First-principles data

crystal & space group & theory & mean atomic volume [A^3/atom] & expt. \\
\hline
antifluorite Na2S & Fm-3m & BLYP & 24.2 & volume = 23.39 Å³/atom (diffraction) \\